zinc-blende AlAs (F-43m, no. 216), 1 GPa / GW (G0W0@PBE) / computed band gap 2.01 eV; vs experiment: AlAs (cubic, F-43m) at ambient pressure: band gap 2.16 eV (indirect)
VNb2CN2 (I4/mmm), on the lattice of ZrNb2CN2 / RPBE / computed band gap 0.00 eV
cubic K3Sb / GW (G0W0@LDA) / computed band gap 1.25 eV; vs experiment: band gap 1.4 eV (cubic, p-type)
CdZnS2 (P-4m2, no. 115), 2 GPa / GW (G0W0@PBE) / computed band gap 2.49 eV
cubic Mg2Sn, 0.5 GPa / DFT-PBEsol / computed band gap 0.00 eV; vs experiment: Mg2Sn (Fm-3m) at ambient pressure: band gap 0.35 eV (an indirect gap, extrapolated to 0 K)
antifluorite Rb2Se, ε_biax = +1.5% in the (001) plane, all other strains zero / HSE06@PBE / computed band gap 2.57 eV
GaAl2P3 (P3m1) / GW (G0W0@LDA) / computed band gap 2.24 eV
cubic BAs (F-43m, no. 216), uniaxial strain ε = +2.4% along [001] / GW (G0W0@PBE) / computed band gap 1.57 eV; vs experiment: unstrained BAs (F-43m): band gap 1.8 eV (approximate value)
sphalerite-type CdSe, 1.5 GPa / GW (G0W0@PBEsol) / computed band gap 1.28 eV; vs experiment: CdSe (zincblende, F-43m) at ambient pressure: band gap 1.7 eV (300 K)
CdAs2 (I4122, no. 98), biaxially strained by -1.6% in the (001) plane / B3LYP / computed band gap 1.19 eV; vs experiment: unstrained CdAs2 (tetragonal, I4122): band gap 1.0 eV
CuAu-ordered Ga2PAs / PBE0 / computed band gap 2.56 eV; vs experiment: GaP0.5As0.5 (alloy, F-43m): band gap 2.05 eV
MgGeN2 (P3m1, no. 156), biaxially strained by +0.75% in the (0001) plane / AM05 / computed band gap 0.00 eV; vs experiment: MgGeN2 (Pna21): band gap 4.28 eV (film, optical transmittance)
rock-salt PbSe (Fm-3m) / hybrid DFT (HSE06) / computed band gap 0.80 eV; vs experiment: band gap 0.27 eV (cubic, 300 K)
rhombohedral KNbO3 (R3m, no. 160), biaxially strained by -2.25% in the (0001) plane / GW (G0W0@PBE) / computed band gap 3.25 eV
HfRuN (P3m1, no. 156) / DFT-PBEsol / computed band gap 0.00 eV
MgAg2Zn (Fm-3m, no. 225) / DFT (LDA) / computed band gap 0.00 eV
In2AlPAs2 (I-4m2, no. 119) / r²SCAN+D3(BJ) / computed band gap 1.21 eV
MgZnO2 (R-3m, no. 166) / PBE0@PBE / computed band gap 5.18 eV; vs experiment: MgZnO2 (alloy, P63mc): band gap 4.5 eV (film)
WRu2Al (Fm-3m, no. 225) / DFT-PBEsol / computed band gap 0.00 eV
chalcopyrite CdGeAs2 (I-42d) / TASK / computed band gap 0.55 eV; vs experiment: band gap 0.53 eV
Hf2Si (I4/mcm, no. 140), in the unit cell of Ta2Si / DFT-PBEsol / computed band gap 0.00 eV
Pt2Cu (P-3m1, no. 164), in the unit cell of Al2Cu / DFT-PBE / computed band gap 0.00 eV
GaBAs2 (R3m, no. 160) / hybrid DFT (HSE06) / computed band gap 0.94 eV
zinc-blende BP, uniaxial strain ε = -0.75% along [111] / HSE06@PBE / computed band gap 1.91 eV; vs experiment: unstrained BP (adamantine, F-43m): band gap 2.0 eV (300 K)
3C-SiC (F-43m, no. 216), biaxially strained by +1% in the (110) plane / HSE06@PBE / computed band gap 2.18 eV; vs experiment: unstrained SiC (3C, F-43m): band gap 2.23 eV (298 K, indirect)
Na7LiSe4 (P-43m) / DFT (LDA) / computed band gap 2.22 eV
wurtzite AlN (P63mc, no. 186) / PBE0 / computed band gap 6.42 eV; vs experiment: band gap 6.2 eV (wurtzite, 300 K, direct)
zinc-blende ZnO, biaxially strained by +0.75% in the (001) plane / HSE06@PBE / computed band gap 2.41 eV; vs experiment: unstrained ZnO (zinc blende, F-43m): band gap 3.27 eV
Ge3Si (P3m1, no. 156), ε_biax = -4.5% in the (0001) plane, all other strains zero / DFT-PBEsol / computed band gap 0.00 eV
K (Im-3m), +1% uniaxial strain along [110] / PBE+D4 / computed band gap 0.00 eV; vs experiment: unstrained K (Im-3m): band gap 0 eV (a metal, no gap)
zinc-blende AlP / DFT-PBEsol / computed band gap 1.45 eV; vs experiment: band gap 2.45 eV (300 K, indirect)
Cr3Si-type Mo3Al, 6 GPa / DFT (r2SCAN) / computed band gap 0.00 eV; vs experiment: Mo3Al (A15, Pm-3n) at ambient pressure: band gap 0 eV (a metal, no gap)